[LDA] HfNb2In (space group P4/mmm): formation energy from the elements = -0.1 eV per atom
[LDA] KCdBiBr6 (space group P312): formation energy from the elements = -1.3 eV per atom
[r2SCAN+rVV10] CaGeCl4 (space group C2/m): formation energy from the elements = -1.8 eV per atom
[AM05] NaCrHfTe4 (space group Cm) (remark: doubtful: it includes the strain energy of another functional's geometry): formation energy from the elements = -0.6 eV per atom
[OFR2] AuCu3 (space group Pmm2): formation energy from the elements = 0.0 eV per atom; vs experimental value: AuCu3 (Pm-3m): formation enthalpy = -28.45 kJ/mol (quoted from Orr)
[optB88-vdW] AuAlTiSe4 (space group I-4): formation energy from the elements = -0.7 eV per atom
[PET-OMat-S+D3(BJ) (machine-learned potential)] Ga2AlB3N6 (space group P-62m): formation energy from the elements = -0.1 eV per atom
[PBEsol] PdSiS (space group Pca21): formation energy from the elements = -0.6 eV per atom
[r²SCAN] TaCo3Al2 (space group P4/mmm): formation energy from the elements = -0.4 eV per atom
[PET-OMat-S (machine-learned potential)] Rb2NiBr5 (space group I4mm): formation energy from the elements = -1.2 eV per atom
[r²SCAN] Y4Ag3In (space group P4/mmm): formation energy from the elements = -0.4 eV per atom
[PBEsol] RbCaClBr2 (space group Cmcm): formation energy from the elements = -2.2 eV per atom
[r2SCAN+rVV10] Ta2Co2Al (space group P4/mbm) (remark: doubtful: it includes the strain energy of another functional's geometry): formation energy from the elements = -0.2 eV per atom
[AM05] La2Pt4InCd3 (space group P-4m2) (remark: doubtful: it includes the strain energy of another functional's geometry): formation energy from the elements = -0.5 eV per atom
[r²SCAN] Co3Ni (space group P4/mmm): formation energy from the elements = 0.0 eV per atom
[r2SCAN-L] Ni3GeS4 (space group Pc) (remark: doubtful: it includes the strain energy of another functional's geometry): formation energy from the elements = -0.4 eV per atom
[r²SCAN] HfTi3C2N2 (space group R-3m): formation energy from the elements = -1.5 eV per atom
[LDA] BaZnBi2 (space group I4/mmm) (remark: doubtful: it includes the strain energy of another functional's geometry): formation energy from the elements = -0.5 eV per atom
[PBEsol] Sb2WO6 (space group C2/m): formation energy from the elements = -1.7 eV per atom
[LDA] Sc3IrZn2 (space group P4/mmm): formation energy from the elements = -0.6 eV per atom
[r2SCAN-L] MgAu4As2 (space group P42/mnm) (remark: doubtful: it includes the strain energy of another functional's geometry): formation energy from the elements = 0.1 eV per atom
[r²SCAN] Li4Ag3 (space group I4/mmm): formation energy from the elements = -0.2 eV per atom
[r²SCAN] Sr2CuMnO3Se (space group P4/nmm): formation energy from the elements = -2.2 eV per atom
[PET-MAD-S 1.6 (machine-learned potential)] Mg3HgZnS5 (space group R3m): formation energy from the elements = -1.2 eV per atom